Simulation summary

DFT (r2SCAN) run on monoclinic CaHfSi2O7 in #5 finished: electronic contribution to the dielectric constant = 3.11, ionic dielectric constant ε_ion = 8.06, optical refractive index = 1.76, double refraction = 0.046, sub-gap reflectivity R = 0.076, electronic polarisability = 13.3 Å³ per formula unit
hybrid DFT (HSE06) run on cubic barium hexafluorostannate in #225 finished: electronic contribution to the dielectric constant = 1.76, optical refractive index = 1.33, double refraction = 0.000, sub-gap reflectivity R = 0.020, electronic polarisability = 9.11 Å³ per formula unit
hybrid DFT (HSE06) run on monoclinic Mg3VO4 in #13 finished: electronic contribution to the dielectric constant = 3.47, optical refractive index = 1.86, double refraction = 0.064, sub-gap reflectivity R = 0.091, electronic polarisability = 8.18 Å³ per formula unit
hybrid DFT (HSE06) run on chalcopyrite CuBSe2 finished: electronic contribution to the dielectric constant = 7.82, optical refractive index = 2.80, double refraction = 0.019, sub-gap reflectivity R = 0.224, electronic polarisability = 11.2 Å³ per formula unit
DFT (r2SCAN) run on orthorhombic Sr2WO5 in #63 (remark: has imaginary modes) finished: electronic contribution to the dielectric constant = 3.72, optical refractive index = 1.93, double refraction = 0.156, sub-gap reflectivity R = 0.100, electronic polarisability = 15.2 Å³ per formula unit, largest ω_LO among the polar modes = 842 cm^-1
hybrid DFT (HSE06) run on CuNbO3 in R-3c finished: electronic contribution to the dielectric constant = 7.82, optical refractive index = 2.80, double refraction = 0.016, sub-gap reflectivity R = 0.224, electronic polarisability = 9.13 Å³ per formula unit
r²SCAN and HSE06 run on Sr2ScRuO6 in C2/m finished: electronic contribution to the dielectric constant = 5.19, ionic dielectric constant ε_ion = 22.2, optical refractive index = 2.28, double refraction = 0.011, sub-gap reflectivity R = 0.152, electronic polarisability = 17.6 Å³ per formula unit
r²SCAN and r²SCAN+rVV10 run on cubic Ba6ZrS8 in #225 finished: electronic contribution to the dielectric constant = 4.45, ionic dielectric constant ε_ion = 8.12, optical refractive index = 2.11, double refraction = 0.000, sub-gap reflectivity R = 0.127, electronic polarisability = 62.6 Å³ per formula unit
DFT (r2SCAN) run on orthorhombic aluminium orthovanadate in #63 finished: electronic contribution to the dielectric constant = 3.85, ionic dielectric constant ε_ion = 5.28, optical refractive index = 1.96, double refraction = 0.088, sub-gap reflectivity R = 0.106, electronic polarisability = 7.51 Å³ per formula unit
DFT (r2SCAN) run on Na2PtSe2 in Cmc21 finished: electronic contribution to the dielectric constant = 6.58, ionic dielectric constant ε_ion = 5.37, optical refractive index = 2.57, double refraction = 0.903, sub-gap reflectivity R = 0.193, electronic polarisability = 17.5 Å³ per formula unit
r²SCAN+U+rVV10 and HSE06 run on triclinic ferrous hydrazinium sulfate in #2 finished: electronic contribution to the dielectric constant = 2.55, ionic dielectric constant ε_ion = 3.40, optical refractive index = 1.60, double refraction = 0.030, sub-gap reflectivity R = 0.053, electronic polarisability = 17.4 Å³ per formula unit
hybrid DFT (HSE06) run on cristobalite-type phosphoryl nitride in #24 finished: electronic contribution to the dielectric constant = 2.97, optical refractive index = 1.72, double refraction = 0.133, sub-gap reflectivity R = 0.071, electronic polarisability = 3.53 Å³ per formula unit
hybrid DFT (HSE06) run on monoclinic PZT 60/40 in #8 finished: electronic contribution to the dielectric constant = 5.48, optical refractive index = 2.34, double refraction = 0.090, sub-gap reflectivity R = 0.161, electronic polarisability = 49.5 Å³ per formula unit [experiment: PbZr0.6Ti0.4O3 (alloy, R3m): refractive index 2.45 (film, at 800 nm, ellipsometry)]
hybrid DFT (HSE06) run on leonardsenite (MgAlF5·2H2O) finished: electronic contribution to the dielectric constant = 1.94, optical refractive index = 1.39, double refraction = 0.034, sub-gap reflectivity R = 0.027, electronic polarisability = 6.79 Å³ per formula unit
PBEsol+U run on monoclinic Ca2InIrO6 in #14 finished: electronic contribution to the dielectric constant = 8.27, ionic dielectric constant ε_ion = 12.6, optical refractive index = 2.88, double refraction = 0.275, sub-gap reflectivity R = 0.234, electronic polarisability = 20.5 Å³ per formula unit
hybrid DFT (HSE06) run on orthorhombic rubidium gallium tetrachloride in #62 finished: electronic contribution to the dielectric constant = 2.52, optical refractive index = 1.59, double refraction = 0.007, sub-gap reflectivity R = 0.052, electronic polarisability = 14.2 Å³ per formula unit
hybrid DFT (HSE06) run on monoclinic MgMn2Ge4O12 in #5 finished: electronic contribution to the dielectric constant = 3.54, optical refractive index = 1.88, double refraction = 0.129, sub-gap reflectivity R = 0.094, electronic polarisability = 24.9 Å³ per formula unit
hybrid DFT (HSE06) run on rhombohedral BiGaO3 in #161 finished: electronic contribution to the dielectric constant = 5.25, optical refractive index = 2.29, double refraction = 0.053, sub-gap reflectivity R = 0.154, electronic polarisability = 8.48 Å³ per formula unit
hybrid DFT (HSE06) run on tetragonal praseodymium oxide iodide in #129 finished: electronic contribution to the dielectric constant = 4.38, optical refractive index = 2.09, double refraction = 0.143, sub-gap reflectivity R = 0.125, electronic polarisability = 9.81 Å³ per formula unit
DFT (r2SCAN) run on monoclinic strontium monofluorophosphate in #14 finished: electronic contribution to the dielectric constant = 2.51, ionic dielectric constant ε_ion = 4.68, optical refractive index = 1.58, double refraction = 0.049, sub-gap reflectivity R = 0.051, electronic polarisability = 6.53 Å³ per formula unit
hybrid DFT (HSE06) run on tetragonal tungsten(VI) oxytetrafluoride in #79 finished: electronic contribution to the dielectric constant = 2.59, optical refractive index = 1.61, double refraction = 0.189, sub-gap reflectivity R = 0.054, electronic polarisability = 6.52 Å³ per formula unit
hybrid DFT (HSE06) run on tetragonal MgNi2O4 in #88 finished: electronic contribution to the dielectric constant = 5.42, optical refractive index = 2.33, double refraction = 0.100, sub-gap reflectivity R = 0.159, electronic polarisability = 9.88 Å³ per formula unit
r²SCAN and r²SCAN+rVV10 run on monoclinic InSb3S6 in #11 finished: electronic contribution to the dielectric constant = 7.63, ionic dielectric constant ε_ion = 17.6, optical refractive index = 2.76, double refraction = 0.566, sub-gap reflectivity R = 0.219, electronic polarisability = 45.5 Å³ per formula unit
hybrid DFT (HSE06) run on orthorhombic BeSnN2 in #33 finished: electronic contribution to the dielectric constant = 5.74, optical refractive index = 2.40, double refraction = 0.060, sub-gap reflectivity R = 0.169, electronic polarisability = 6.40 Å³ per formula unit
hybrid DFT (HSE06) run on monoclinic dipotassium hexafluorozirconate in #15 finished: electronic contribution to the dielectric constant = 2.18, optical refractive index = 1.48, double refraction = 0.028, sub-gap reflectivity R = 0.037, electronic polarisability = 8.72 Å³ per formula unit [experiment: refractive index 1.465 (monoclinic, at 589 nm, single value listed for a biaxial crystal)]
DFT (r2SCAN) run on monoclinic SrCa(O2)2 in #12 finished: electronic contribution to the dielectric constant = 3.13, ionic dielectric constant ε_ion = 8.25, optical refractive index = 1.77, double refraction = 0.151, sub-gap reflectivity R = 0.077, electronic polarisability = 8.15 Å³ per formula unit
DFT (r2SCAN) run on tetragonal Be2SnGeP4 in #82 finished: electronic contribution to the dielectric constant = 9.74, ionic dielectric constant ε_ion = 1.60, optical refractive index = 3.12, double refraction = 0.052, sub-gap reflectivity R = 0.265, electronic polarisability = 26.6 Å³ per formula unit
r²SCAN+U and HSE06 run on ZnSc2VO6 in P1 finished: electronic contribution to the dielectric constant = 4.54, ionic dielectric constant ε_ion = 17.2, optical refractive index = 2.13, double refraction = 0.105, sub-gap reflectivity R = 0.130, electronic polarisability = 14.1 Å³ per formula unit
r²SCAN+U+rVV10 and HSE06 run on Cr3O8 in C2/m finished: electronic contribution to the dielectric constant = 5.58, ionic dielectric constant ε_ion = 17.1, optical refractive index = 2.36, double refraction = 0.590, sub-gap reflectivity R = 0.164, electronic polarisability = 19.7 Å³ per formula unit
DFT (r2SCAN) run on Sr2Ca2P2O in I4/mmm finished: electronic contribution to the dielectric constant = 6.38, ionic dielectric constant ε_ion = 13.1, optical refractive index = 2.53, double refraction = 0.093, sub-gap reflectivity R = 0.187, electronic polarisability = 25.2 Å³ per formula unit
r²SCAN+U and HSE06 run on orthorhombic perovskite samarium ferrite finished: electronic contribution to the dielectric constant = 5.07, ionic dielectric constant ε_ion = 18.8, optical refractive index = 2.25, double refraction = 0.036, sub-gap reflectivity R = 0.148, electronic polarisability = 8.03 Å³ per formula unit
r²SCAN and r²SCAN+rVV10 run on orthorhombic BaSeS in #63 finished: electronic contribution to the dielectric constant = 5.32, ionic dielectric constant ε_ion = 6.22, optical refractive index = 2.31, double refraction = 0.385, sub-gap reflectivity R = 0.156, electronic polarisability = 12.8 Å³ per formula unit